Simulation summary

sodium scandium cadmium chloride (NaScCdCl6) (space group P3) was studied in r²SCAN (remark: without LO-TO splitting), where its highest optical phonon frequency at Γ equals 300 cm-1.

Ga2SeSTe (space group Cc) was studied in LDA (remark: without LO-TO splitting), where its highest optical phonon frequency at Γ equals 366 cm-1.

BiTeF (space group P63mc) (+2% biaxial strain in the (0001) plane, other dimensions held) was studied in GGA-PBEsol (remark: without LO-TO splitting), where its highest optical phonon frequency at Γ equals 201 cm-1.

Si5GeSn4 (space group I-4m2) (at 4 GPa) was studied in HSE (remark: without LO-TO splitting), where its highest optical phonon frequency at Γ equals 394 cm-1.

In3As2S (space group P-3m1) was studied in r²SCAN (remark: without LO-TO splitting), where its highest optical phonon frequency at Γ equals 189 cm-1.

Within rVV10, Sn4TiS4Se6 (space group P3m1) (P = 4 GPa) (remark: without LO-TO splitting) is found to have a highest optical phonon frequency at Γ of 321 cm-1.

GeO2 (space group P21/c) was studied in HSE (remark: without LO-TO splitting), where its highest optical phonon frequency at Γ equals 991 cm-1. In experiments on GeO2 (rutile, P42/mnm), the highest zone-centre phonon is 870 cm⁻¹ (single crystal, B2g, Raman).

Within GGA-PBEsol, cobalt carbide (Co2C) (space group Pnnm) (+1.2% axial strain in the [100] direction) (remark: without LO-TO splitting) is found to have a highest optical phonon frequency at Γ of 711 cm-1.

titanium tungsten vanadium carbide (TiWVC3) (space group P3m1) was studied in r²SCAN (remark: without LO-TO splitting), where its highest optical phonon frequency at Γ equals 683 cm-1.

Within HSE12s, Mg2Y intermetallic (space group Fd-3m) (remark: without LO-TO splitting) is found to have a highest optical phonon frequency at Γ of 334 cm-1.

Within MACE-MPA-0 (machine-learned potential), magnesium vanadium oxide (Mg2VO4) (space group C2/m) (remark: without LO-TO splitting) is found to have a highest optical phonon frequency at Γ of 697 cm-1.

Within PET-OMAD-S (machine-learned potential), magnesium lead sulfide (MgPb2S3) (space group Immm) (remark: without LO-TO splitting) is found to have a highest optical phonon frequency at Γ of 243 cm-1.

Within r²SCAN, Ca4TeSF4 (space group C2/m) (cell parameters taken from Ca4SeSF4) (remark: without LO-TO splitting) is found to have a highest optical phonon frequency at Γ of 353 cm-1.

sodium lithium tantalum sulfide (NaLiTa2S4) (space group P-3m1) (biaxial ε∥ = -0.5%, (0001) plane) was studied in LDA+SOC (remark: without LO-TO splitting), where its highest optical phonon frequency at Γ equals 440 cm-1.

KZrPO5 (space group C2/c) was studied in GGA-PBEsol (remark: without LO-TO splitting), where its highest optical phonon frequency at Γ equals 1042 cm-1.

Within GGA-PBEsol, lanthanum yttrium scandium oxide (La2YScO6) (space group P1) (remark: without LO-TO splitting) is found to have a highest optical phonon frequency at Γ of 584 cm-1.

barium thallium niobium oxide (Ba2TlNbO6) (space group I4/m) was studied in r²SCAN (remark: without LO-TO splitting), where its highest optical phonon frequency at Γ equals 769 cm-1.

GaPOS3 (space group P1) (-2.4% axial strain in the [001] direction) was studied in GGA-PBEsol (remark: without LO-TO splitting), where its highest optical phonon frequency at Γ equals 944 cm-1.

Within PET-OMat-S (machine-learned potential), Ta2CuRuNi2Ga2 (space group C222) (on the lattice of V2CuRuNi2Ga2) (remark: without LO-TO splitting) is found to have a highest optical phonon frequency at Γ of 298 cm-1.

Within HSE, Mg2CdHgZn2Te6 (space group P2) (biaxial ε∥ = +1.2%, (001) plane) (remark: without LO-TO splitting) is found to have a highest optical phonon frequency at Γ of 260 cm-1.

Within r2SCAN+D3(BJ), In2Sb2S3Se3 (space group R3m) (-1% biaxial strain in the (0001) plane) (remark: without LO-TO splitting) is found to have a highest optical phonon frequency at Γ of 285 cm-1.

IrRhCu2 intermetallic (space group P4mm) was studied in HSE (remark: without LO-TO splitting), where its highest optical phonon frequency at Γ equals 252 cm-1.

cesium rubidium calcium bromide (CsRbCaBr4) (space group I4mm) was studied in GGA-PBEsol (remark: without LO-TO splitting), where its highest optical phonon frequency at Γ equals 226 cm-1.

Within GGA-PBEsol, rubidium bismuth selenide (RbBiSe2) (space group R-3m) (remark: without LO-TO splitting) is found to have a highest optical phonon frequency at Γ of 159 cm-1.

cadmium lead telluride (CdPbTe2) (space group R3m) was studied in r²SCAN (remark: without LO-TO splitting), where its highest optical phonon frequency at Γ equals 147 cm-1.

Within r²SCAN, GaAl3PAs3 (space group Amm2) (remark: without LO-TO splitting) is found to have a highest optical phonon frequency at Γ of 410 cm-1.

indium manganese oxide (InMnO3) (space group P6_3/mmc) (P = 3 GPa) was studied in SevenNet-l3i5 (machine-learned potential) (remark: without LO-TO splitting), where its highest optical phonon frequency at Γ equals 652 cm-1. As measured, InMnO3 (hexagonal ferroelectric P6_3cm, P63cm) at ambient pressure has a highest zone-centre phonon of 680 cm⁻¹ (10 K, polarised Raman spectroscopy).

Within GGA-PBEsol, ε-TaN (space group P-62m) (biaxial ε∥ = +1.6%, (0001) plane) (remark: without LO-TO splitting) is found to have a highest optical phonon frequency at Γ of 666 cm-1.

cadmium mercury zinc sulfide (Cd3Hg2Zn3S8) (space group P3m1) (P = 3 GPa) was studied in HSE (remark: without LO-TO splitting), where its highest optical phonon frequency at Γ equals 351 cm-1.

IrPt3Rh4 intermetallic (space group R-3m) (P = 3 GPa) was studied in GGA-PBEsol (remark: without LO-TO splitting), where its highest optical phonon frequency at Γ equals 242 cm-1.

Within HSE, Hf4CoAg intermetallic (space group P4/mmm) (remark: without LO-TO splitting) is found to have a highest optical phonon frequency at Γ of 181 cm-1.

Within r2SCAN+D3(BJ)-ATM, LiNbO3-type ZnTiO3 (space group R3c) (remark: without LO-TO splitting) is found to have a highest optical phonon frequency at Γ of 788 cm-1.